Computed values

lacunar spinel Mo4GaS8 in F-43m
functional: rev-vdW-DF2
lattice constant a: 9.750 angstrom
experiment: a = 9.74 Å (diffraction)

heazlewoodite (Ni3S2)
functional: PBE0
magnetization M: 0.00 Bohr magnetons per atom

zabuyelite (Li2CO3) in C2/c, on the r2SCAN structure
functional: RPA
cohesive energy: 4.94 eV atom⁻¹

Tl2Te in C2/c
functional: PBE+D3
cell volume per atom: 33.0 Å^3/atom
experiment: volume = 32.68 Å³/atom (293 K, diffraction)

infinite-layer NiLaO2
functional: DFT (r2SCAN)
formation energy from the elements: -2.45 eV atom⁻¹

MnP-type CrAs
functional: hybrid DFT (HSE06)
cell volume per atom: 17.0 Å^3/atom
experiment: volume = 15.57 Å³/atom (diffraction)

Ni3TeO6 in R3
functional: HSEsol
calculated smallest direct band-gap energy E_g,dir: 3.59 eV
experiment: band gap = 2.6 eV (single crystal, optical transmittance)

L12 Al3Sc
functional: hybrid DFT (HSE06)
lattice constant a: 4.092 angstrom
experiment: a = 4.1 Å (Cu3Au type)

IrCaO3 in Cmcm
functional: vdW-DF2
calculated E_gap: 0.00 eV
experiment: band gap = 0.34 eV (post-perovskite, resistivity)

InPd in Pm-3m
functional: revTPSS
longitudinal sound speed: 4.28 km s⁻¹
transverse sound velocity: 1.91 km s⁻¹
Θ_D: 243 K

orthorhombic YFeO3 in Pnma, on the r2SCAN+U structure
functional: r²SCAN0
calculated smallest direct band-gap energy E_g,dir: 5.13 eV
experiment: band gap = 2.58 eV

rock-salt PbTe in Fm-3m
functional: LAK
second-order elastic constant C33: 90.3 GPa
second-order elastic constant C44: 14.9 GPa
second-order elastic constant C66: 14.9 GPa
experiment: C44 = 13.22 GPa (rock salt, 300 K)

Ni
functional: RPBE
cell volume per atom: 11.2 Å^3/atom
experiment: volume = 10.94 Å³/atom (293 K, diffraction)

cementite (Fe3C) in Pnma
functional: rev-vdW-DF2
magnetization M: 1.33 Bohr magnetons per atom
experiment: saturation moment per atom = 1.2 μB (cementite, 291 K, average per Fe atom at 18 C)

CuSr2O2Cl2 in I4/mmm
functional: PBE+D3
spin moment per Cu atom: 0.00 μB
experiment: ordered moment = 0.34 μB (for Cu, neutron scattering)

FeCuS2 in I-42d
functional: revPBE+D3
remark: D3 may have made this false
lattice constant a: 5.158 angstrom
unit-cell parameter c: 10.122 angstrom
experiment: a = 5.27, c = 10.39 Å (E1_1 type)

LiOH in P4/nmm
functional: rev-vdW-DF2
formation energy from the elements: -1.62 eV atom⁻¹
experiment: formation enthalpy = -484.93 kJ/mol, or -1.6753 eV/atom (298.15 K)

In2CdS4 in Fd-3m
functional: revPBE
lattice constant a: 11.105 angstrom
experiment: a = 10.797 Å (spinel)

rutile SnO2
functional: PBE+D3
longitudinal sound speed: 6.63 km s⁻¹
transverse sound velocity: 3.57 km s⁻¹
Θ_D: 498 K
experiment: longitudinal speed of sound = 6.95 km/s (cassiterite, mean value for mineral), transverse speed of sound = 3.4 km/s (cassiterite), Debye temperature = 570 K

Tl3TaS4 in I-43m
functional: B3LYP
lattice constant a: 8.017 angstrom
experiment: a = 7.67 Å (diffraction)

anosovite-type Ta3N5
functional: r²SCAN0
calculated smallest direct band-gap energy E_g,dir: 3.44 eV

Pb2MnO4 in P-421c
functional: DFT (PBE)
lattice constant a: 13.059 angstrom
unit-cell parameter c: 5.197 angstrom
experiment: a = 12.773, c = 5.142 Å (diffraction)

inverse spinel Fe2MgO4 in Imma
functional: BLYP
cell volume per atom: 10.8 Å^3/atom
experiment: Fe2MgO4 (P4122): volume = 9.98 Å³/atom (diffraction)

Bi2I4O13 in P212121
functional: vdW-DF3-opt2
formation energy from the elements: -0.73 eV atom⁻¹

BaEr2ZnO5 in Pnma
functional: DFT (PBE)
formation energy from the elements: -2.89 eV atom⁻¹

rock-salt MnO in Fm-3m, on the r2SCAN+U structure
functional: G0W0 from r²SCAN with spin-orbit coupling
calculated E_gap: 2.81 eV
experiment: band gap = 3.6 eV (298 K)

ilmenite TiMgO3
functional: LAK, under hydrostatic pressure
incompressibility: 177 GPa
experiment: bulk modulus = 161 GPa (single crystal, high-pressure single-crystal X-ray diffraction)

tetragonal MoSi2
functional: HSE06+D3
effective isotropic shear modulus μ: 226 GPa
isotropic Young's modulus: 521 GPa
Poisson's ratio of a randomly oriented polycrystal: 0.156
second-order elastic constant C11: 480 GPa
second-order elastic constant C12: 140 GPa
second-order elastic constant C13: 106 GPa
experiment: shear modulus = 162.9 GPa (tetragonal, 298 K, sample density 5.966 g/cm3, about 95% dense), Young's modulus = 407 GPa, Poisson's ratio = 0.17 (298 K, approximate value), C11 = 410 GPa (C11b, single crystal, 0 K values), C12 = 104.2 GPa, C13 = 83.8 GPa

MnBaF4 in Cmc21
functional: r²SCAN+D4
spin moment per Mn atom: 4.17 μB
experiment: ordered moment = 4.8 μB (for Mn, neutron diffraction)

α-Bi2O3 in P21/c
functional: r²SCAN+D4
cell volume per atom: 16.4 Å^3/atom
experiment: volume = 16.51 Å³/atom (diffraction)

B1 RbBr, on the r2SCAN+rVV10 structure
functional: r²SCAN+rVV10 with independent particles and G0W0's gap, at 589 nm
n: 1.54
double refraction: 0.000
experiment: refractive index = 1.5483 (rock-salt, at 656 nm)

kesterite-type ZnCu2GeS4
functional: AM05
lattice constant a: 5.278 angstrom
unit-cell parameter c: 10.500 angstrom
experiment: a = 5.342, c = 10.51 Å (X-ray diffraction)